First-principles data

At the optB88-vdW level, ordered Mn₂Ga₀.₅In₀.₅ (Cmmm, no. 65) shows a DOS within ~0.2 eV of E_F of 1.049 states/eV per atom.

According to GGA-PBEsol, intermetallic FeIr₄ (C2/m, no. 12) ((001) biaxial strain, ε = -3%) has a distance from iron to the furthest atom in its first coordination sphere of 2.713 Å and a lattice strain perpendicular to the (001) planes of 2.313 %.

According to r²SCAN, intermetallic UAl₃ (Pm3̄m, no. 221) (remark: not the ground state) has a volume per atom of 19.7 A^3/atom. Experimentally, it has a volume of 19.23 Å³/atom (diffraction).

At the HSE06+D3(BJ) level, C₆H₆BrN (P2₁/m, no. 11) shows a theoretical bandgap of 4.85 eV.

At the GGA-PBEsol level, the copper selenide Cu₃Se₂ (Cmcm, no. 63) shows a theoretical bandgap of 0.00 eV.

According to r2SCAN+rVV10, the zirconium tantalum selenide Zr₃TaSe₈ (R3̄m, no. 166) has a unit-cell edge length a of 7.412 Å, a length of lattice vector c of 19.08 Å, a mass per unit volume of 5.962 g cm⁻³ and a mean nearest-neighbour (NN) spacing of 2.636 Å.

According to GGA-PBEsol, intermetallic Hf₄Mn₂Fe₃Co₃ (P1̄, no. 2) (remark: doubtful) has a net magnetization of 0.61 μB per atom.

According to GGA-PBEsol, PdC₂O₄ (P2₁/c, no. 14) (keeping the NiC₂O₄ lattice) has a DOS within ~0.4 eV of E_F of 0.278 states/eV per atom.